{"formula": "hexagonal Al3ZnMg2", "sg": "#194", "xc": "r2SCAN", "line resistivity at 8 nm linewidth and 300 K (square cross-section, r2SCAN) [μΩ cm]": 18.7}
{"formula": "hexagonal Zn3Pd2Sr", "sg": "#191", "xc": "r2SCAN", "lowest principal value of ρ_e-ph at 300 K from the r2SCAN functional [μΩ cm]": 7.56, "resistivity anisotropy ρ_max/ρ_min (r2SCAN)": 2.39, "electrical resistivity due to phonon scattering at 77 K, calculated with Ziman's formula and the r2SCAN functional [μΩ cm]": 2.40, "temperature coefficient of the phonon-limited resistivity at 300 K in r2SCAN [% per K]": 0.348, "Drude momentum relaxation time at T = 300 K calculated with r²SCAN [fs]": 10.3, "ħω_p (r²SCAN) [eV]": 6.22}
{"formula": "tetragonal Ta2S", "sg": "#139", "observed": "Ta2S (Pbcm): volume = 17.35 Å³/atom (diffraction)", "xc": "vdW-DF3-opt2", "mean atomic volume [Å³ per atom]": 18.6}
{"formula": "trirutile cobalt antimonate", "xc": "r2SCAN+U", "frequency of the lowest Γ-point optical mode [1/cm]": 108}
{"formula": "trigonal Cu2OsHf3 (10-10)", "sg": "#164", "xc": "r2SCAN", "workfunction [eV]": 3.63}
{"formula": "monoclinic ScLaNaSbO6", "sg": "#4", "xc": "HSE06", "calculated energy band gap [eV]": 5.92}
{"formula": "L12 Pd3La", "sg": "#221", "case": "spin-orbit: if heavy", "xc": "r2SCAN", "r2SCAN resistivity of a square wire of width 8 nm at 300 K, including any spin-orbit correction [μΩ cm]": 18.0}
{"formula": "Ac3Cu2Ge4", "sg": "C2/m", "xc": "the Boltzmann equation for a metal (on r2SCAN's electron-phonon coupling, with PBEsol's spin-orbit correction)", "electron MFP at 300 K (r²SCAN, incl. SOC correction if any) [nm]": 4.7, "phonon-limited electrical resistivity at 300 K (r2SCAN, including any spin-orbit correction) [μΩ cm]": 70.71, "r2SCAN resistivity of a square wire of width 8 nm at 300 K, including any spin-orbit correction [μΩ cm]": 67.7, "electron momentum relaxation time at 300 K (Drude model) [fs]": 10.1, "ratio of worst-direction to best-direction resistivity in r2SCAN, after any SOC correction": 4.84, "electrical resistivity due to phonon scattering at 300 K in the direction of highest conductivity (r²SCAN plus any spin-orbit coupling correction) [μΩ cm]": 47.35}
{"formula": "alpha-strontium metatantalate", "xc": "HSE06", "remark": "without LO-TO splitting", "highest Γ-point phonon frequency [1/cm]": 926}
{"formula": "ScGaN2", "sg": "Pmc21", "xc": "HSE06", "lattice thermal conductivity along the a axis at 300 K from the Boltzmann transport equation with HSE06 [W/(m K)]": 50.46, "HSE06 phonon thermal conductivity in the b direction at 300 K from Boltzmann transport theory [W/(m K)]": 37.00, "HSE06 lattice thermal conductivity κ_lat in the c direction at 300 K from the phonon Boltzmann equation [W/(m K)]": 50.03, "cutoff MFP giving half of the total lattice thermal conductivity at 300 K by the BTE with the HSE06 hybrid functional [nm]": 108.7, "average lattice thermal conductivity without isotope scattering at 300 K from the Boltzmann transport equation using HSE06 [W/(m K)]": 46.86, "4ph share of the total scattering rate of heat-carrying phonons at 300 K (HSE06 phonon BTE) [%]": 3.0}
{"formula": "orthorhombic In11Cu2Ni4La5", "sg": "#65", "xc": "r2SCAN", "shear modulus G [GPa]": 35, "E [GPa]": 92}
{"formula": "tetragonal Sn2BeMgAs4", "sg": "#82", "xc": "r2SCAN+rVV10", "κ_ph,a (300 K, r2SCAN BTE) [W/(m K)]": 16.46, "κ_L along b at 300 K (r2SCAN, phonon BTE) [W/(m K)]": 16.46, "c-axis κ_lat at 300 K from first-principles Boltzmann transport (r²SCAN) [W/(m K)]": 14.95, "MFP below which phonons contribute 50% of κ_lat at 300 K (r²SCAN, BTE) [nm]": 209.5, "isotropic average of the lattice thermal conductivity tensor at 300 K without isotopic disorder (phonon Boltzmann equation, r2SCAN meta-GGA) [W/(m K)]": 16.57, "relative weight of four-phonon processes in the scattering of heat-conducting phonons at 300 K (r2SCAN Boltzmann transport) [%]": 9.0}
{"formula": "cubic Nb4CN3", "sg": "#221", "xc": "r2SCAN", "magnetization M [μ_B/atom]": 0.00}
{"formula": "BeCdGe2P4", "sg": "I-4", "xc": "HSE06 with spin-orbit coupling where it matters, at 300 K", "hole density-of-states effective mass (HSE06) [m₀]": 0.49}
{"formula": "monoclinic ZnCu2SiTe2S2", "sg": "#5", "xc": "r2SCAN+rVV10", "mean atomic volume [Å³ per atom]": 21.6}
{"formula": "orthorhombic CoMnAs", "sg": "#62", "xc": "r2SCAN", "maximum local moment m_max [μB]": 3.69, "μ_0M [T]": 0.90, "Fermi-level spin polarization magnitude [%]": 7, "magnetic energy difference ΔE = E_other − E_FM (lowest-energy other order) [meV per magnetic atom]": 31}
{"formula": "tetragonal ZnLa2O4", "sg": "#138", "xc": "r2SCAN", "mass density [g/cm³]": 6.87, "decomposition energy (negative if stable) [meV per atom]": 55, "cohesion energy [eV atom⁻¹]": 6.00}
{"formula": "cubic Al12Si", "sg": "#204", "xc": "isotropic Eliashberg theory in r2SCAN", "superconducting critical temperature T_c (isotropic Migdal–Eliashberg, r2SCAN, with any spin–orbit coupling correction) [K]": 1.9}
{"formula": "wurtz-stannite CdAg2GeS4", "xc": "r2SCANh", "formation energy per atom [eV atom⁻¹]": -0.48}
{"formula": "orthorhombic ZnAg2Br2Cl2", "sg": "#31", "xc": "r2SCAN+rVV10", "mean atomic volume [Å³ per atom]": 25.9}
{"formula": "TmIr2P2", "sg": "P4/nmm", "xc": "r2SCAN", "lowest principal value of ρ_e-ph at 300 K from the r2SCAN functional [μΩ cm]": 36.05}
{"formula": "monoclinic HgAg4Ge2S7", "sg": "#9", "xc": "TASK", "calculated E_g^dir − E_g (TASK) [eV]": 0.07}
{"formula": "MgAs2", "sg": "C2/m", "xc": "r2SCAN+rVV10", "E_p,mid/E_p,max of the three principal plasma energies": 0.41, "solar absorptivity of a planar surface [%]": 40, "daylight transmittance at a film thickness of 200 nm [%]": 0.00, "localized surface plasmon resonance quality factor −ε_1/ε_2 at 555 nm": 0.00, "reflectivity at 555 nm [%]": 60, "difference in reflectivity between polarization directions at a wavelength of 555 nm [points]": 51}
{"formula": "tetragonal AlKTe2", "sg": "#140", "xc": "Boltzmann equation in r2SCAN", "wave-like tunneling fraction of the lattice thermal conductivity at 300 K from the Boltzmann transport equation with r2SCAN [%]": 4.80, "anisotropy factor κ_lat(max)/κ_lat(min) at T = 300 K from the BTE with the r2SCAN meta-GGA": 4.61, "lowest directional κ_L at 300 K (r2SCAN, phonon BTE) [W/(m K)]": 0.84, "mean phonon Γ/ω at 300 K (r2SCAN BTE) [%]": 1.94, "average κ_L (r2SCAN, 300 K) [W/(m K)]": 1.8}
{"formula": "tetragonal RuNb4Ta4", "sg": "#139", "xc": "r2SCAN", "lowest principal value of ρ_e-ph at 300 K from the r2SCAN functional [μΩ cm]": 16.42, "resistivity anisotropy ρ_max/ρ_min (r2SCAN)": 2.11, "electrical resistivity due to phonon scattering at 77 K, calculated with Ziman's formula and the r2SCAN functional [μΩ cm]": 3.96, "temperature coefficient of the phonon-limited resistivity at 300 K in r2SCAN [% per K]": 0.361, "Drude momentum relaxation time at T = 300 K calculated with r²SCAN [fs]": 6.1, "ħω_p (r²SCAN) [eV]": 5.65}
{"formula": "hexagonal potassium strontium carbonate fluoride", "sg": "#187", "xc": "r2SCAN", "bulk modulus B_0 [GPa]": 50}
{"formula": "monoclinic RhMn4S8", "sg": "#12", "xc": "r2SCAN", "bulk modulus B_0 [GPa]": 59}
{"formula": "MnTi2O6", "sg": "C2/m", "xc": "r2SCAN+U", "shear modulus G [GPa]": 113, "E [GPa]": 290}
{"formula": "monoclinic Nb2Sn3ZnO9", "sg": "#8", "case": "gap: HSE06, wavelength: 589, thickness: 500", "xc": "an independent-particle absorption spectrum (r2SCAN, shifted to HSE06's gap)", "calculated energy of the absorption threshold above the fundamental gap [eV]": 0.69, "refractive index at 589 nm": 2.43, "birefringence at 589 nm": 0.069}
{"formula": "cubic HfBa6O8", "sg": "#225", "xc": "PBE0", "formation energy per atom [eV atom⁻¹]": -2.85}
{"formula": "cubic Tc2MoTi (221)", "sg": "#225", "xc": "r2SCAN", "surface energy [J m-2]": 3.25}
{"formula": "monoclinic Pd7Fe5 (311)", "sg": "#12", "xc": "r2SCAN", "surface energy [J m-2]": 1.65}